Calculated properties

formula; symmetry; system; experimental value; theory; remark; result
Cd₂OTe; I-42d, #122; F atom occupying a Te lattice site (F_Te); -; a hydrogen-like model (on r2SCAN's band mass); a hydrogen-like estimate; "donor energy level below the bottom of the conduction band 0.01 eV; ionization energy of the deepest defect level, measured from the nearer band edge 0.01 eV"
PbZrO₄; I4₁/a, #88; -; -; DFT-r2SCAN; -; "elongation of the equilibrium morphology 1; flatness of the Wulff construction 1.3; Wulff area fraction of the main facet family 40 %; weighted surface energy γ̄ (Wulff shape) 1.071 J/m²; formation energy of a 5 nm nanoparticle -2.200 eV atom⁻¹; ECS sphericity 0.92"
CeCuGe₂(001); Cmcm, #63; -; -; DFT-r2SCAN; -; specific surface energy 0.97 J/m²
Ta₅W₄; I4/mmm, #139; -; -; DFT-r2SCAN; -; magnetic moment 0.00 μ_B/atom
SnSe3; Cmcm; (010) surface; -; r2SCAN+rVV10; perhaps lowered by a distortion; specific surface energy 0.15 J/m²
Zn2TeO5; C2/c; (100) surface; -; band alignment (HSE06, as a correction to r2SCAN+rVV10); -; "HSE06 minimum band offset relative to rutile TiO₂ -0.19 eV; VBO relative to rutile TiO₂ (HSE06, positive for a VBM below that of the rutile) 0.18 eV; electron barrier height Φ_e from rutile-phase TiO₂ at the lowest-energy face calculated with HSE06 -0.19 eV"
HgZn3Te4; Pmn21; (230) surface; -; DFT-r2SCAN; -; specific surface energy 0.22 J/m²
MgCu₂₄Al₇; Imm2, #44; -; -; DFT-r2SCAN; -; V/N 12.2 Å3/atom
HfNbC₂(10-14); R-3m, #166; -; -; the study of adsorption in BEEF-vdW (on RPBE's structures); -; "standard deviation of the hydrogen adsorption energy over the BEEF-vdW ensemble 0.11 eV; standard deviation of the nitrogen adsorption energy over the BEEF-vdW ensemble 0.15 eV; σ_BEEF-vdW(ΔE_ads(H) − ΔE_ads(N)) 0.08 eV"
Sr₃GaP₃; Cmce, #64; -; -; DFT-r2SCAN; -; "mass density 3.77 g/cm³; energy relative to competing phases -50 meV per atom; cohesive energy of the solid 3.81 eV atom⁻¹"
Sr₃Al₂As₄; C2/c, #15; -; -; the study of doping limits (r2SCAN+rVV10, against HSE06's band edges); -; "E_CBM − E_pin for n-type doping -0.04 eV; p-type doping limit relative to the valence band maximum -0.47 eV; minimum of the electron and hole doping limits -0.47 eV"
CsNa5Hg3; Cmcm; -; -; DFT-r2SCAN; -; "mass density 4.46 g/cm³; energy relative to competing phases 39 meV per atom; cohesive energy of the solid 0.98 eV atom⁻¹; DOS(E_F) 0.47 per eV per atom"
LiSc₄O₅(001); I4/m, #87; -; -; DFT-r2SCAN; -; work function φ 2.58 eV
KCuZnTe2; I-4m2; (001) surface; -; r2SCAN+rVV10; -; specific surface energy 0.34 J/m²
Heusler Pd2HfAl; Fm-3m; (110) surface; -; DFT-r2SCAN; -; specific surface energy 1.59 J/m²
Zr₂Fe₃Si; Cmcm, #63; -; -; DFT-r2SCAN; -; "maximum local moment m_max 2.47 μB; magnetization 0.00 T; abs(P(E_F)) 0.00 %; ferromagnetic stabilization energy relative to the lowest competing magnetic order -12 meV per magnetic atom"
NaTl-type LiCd; Fd-3m; (100) surface; -; DFT-r2SCAN; -; work function φ 3.36 eV
Na2ReBr6; P-31m; -; -; r2SCAN+rVV10; -; "mass density 4.44 g/cm³; energy relative to competing phases 11 meV per atom; cohesive energy of the solid 3.15 eV atom⁻¹"
wurtzite cadmium telluride; P6₃mc, #186; -; CdTe (P63mc): band gap 1.47 eV (film, UV-Vis absorption); DD-RSH-CAM with spin-orbit coupling; -; calculated energy gap 1.73 eV
LiCuTa₂O₆; R3, #146; -; -; DFT-r2SCAN; -; magnetic moment 0.00 μ_B/atom
β-Ga2Se3; Cc; -; Ga2Se3 (phase not stated): cohesive energy 3.37 eV per atom (heats of formation); r2SCAN+rVV10; -; "mass density 5.08 g/cm³; energy relative to competing phases -24 meV per atom; cohesive energy of the solid 3.53 eV atom⁻¹"
LiNb₂O₄(010); Pnnm, #58; -; -; DFT-r2SCAN; -; energy of fluorine adsorption with the regularized-restored SCAN (r²SCAN) functional -0.431 eV
silicon dioxide; Ibam, #72; Sc atom occupying a Si lattice site (Sc_Si); -; r2SCAN, against HSE06's band edges; -; "acceptor ionisation energy (E_A − E_V) 2.45 eV; ionization energy of the deepest defect level, measured from the nearer band edge 2.45 eV"
SrZr₅O₁₁(10-2); P2₁/c, #14; -; -; DFT-r2SCAN; -; valence band maximum below the vacuum level 6.21 eV
La₁₁ScIn₈Ga₁₂O₄₈; C2, #5; -; -; r2SCANh; -; calculated energy gap 4.36 eV
rhenium ditelluride; P-1, #2; Mn interstitial defect (Mnᵢ); -; r2SCAN+rVV10, against HSE06's band edges; -; "donor energy level below the bottom of the conduction band 0.27 eV; ionization energy of the deepest defect level, measured from the nearer band edge 0.27 eV"
Zn3BeO4; I-42m; (103) surface; -; DFT-r2SCAN; -; specific surface energy 1.48 J/m²
Ti7MoN8; Fm-3m; -; -; r2SCAN+rVV10; -; compression modulus 311 GPa
lanthanum monogermanide(021); Cmcm, #63; -; -; DFT-r2SCAN; -; "energy of hydrogen adsorption with the regularized-restored SCAN (r²SCAN) functional -0.47 eV; r2SCAN-calculated adsorption energy E_ads for NH₂ -1.27 eV; atomic hydrogen adsorption energy minus NH₂ adsorption energy from the r²SCAN meta-GGA 0.79 eV"
RuGa₁₅Bi₈P₈(11-1); C2, #5; -; -; r2SCAN+rVV10; -; specific surface energy 0.77 J/m²
C₄S₆(100); P2₁/c, #14; -; -; r2SCAN+rVV10; -; specific surface energy 0.15 J/m²
CaIn2; P63/mmc; -; -; DFT-r2SCAN; -; calculated energy gap 0.00 eV